Task: estimate the CHGNet 0.3.0 (machine-learned potential) result for Sr2TiSnO6 [P4/mmm, tetragonal].
Answer: mean atomic volume 13 Å^3/atom

Task: estimate the PET-MAD-S 1.6 (machine-learned potential) result for Pb2CdS2Se [P3m1].
Answer: mean atomic volume 25 Å^3/atom

Task: estimate the GGA-PBEsol result for δ-TiCu.
Answer: mean atomic volume 14 Å^3/atom
In the lab, it shows a volume of 14.08 Å³/atom (diffraction).

Q: What does GGA-PBE give for beta-SrSi2 [I4_1/amd, tetragonal] (-1.2% uniaxial strain along [001])?
A: The mean atomic volume is 23 Å^3/atom.
In the lab, unstrained SrSi2 (I41/amd) shows a volume of 22.63 Å³/atom (diffraction).

Task: estimate the PW91 result for 4H-SiC [P6_3mc, hexagonal] (+1.6% uniaxial strain along [1-100]).
Answer: mean atomic volume 11 Å^3/atom
Measurements on unstrained SiC (R3m) find a volume of 10.36 Å³/atom (diffraction).

Task: estimate the PET-MAD-S 1.6+D3(BJ) (machine-learned potential) result for Ga2AlAs3 [I-4m2, tetragonal].
Answer: mean atomic volume 23 Å^3/atom

Q: What does GGA-PBE give for Ge2Sb2Te5 [P1, triclinic]?
A: The mean atomic volume is 32 Å^3/atom.

Q: What does r²SCAN give for WN [P63/mmc]?
A: The mean atomic volume is 10 Å^3/atom.
In experiments on WN (P-6m2), the volume is 10.23 Å³/atom (diffraction).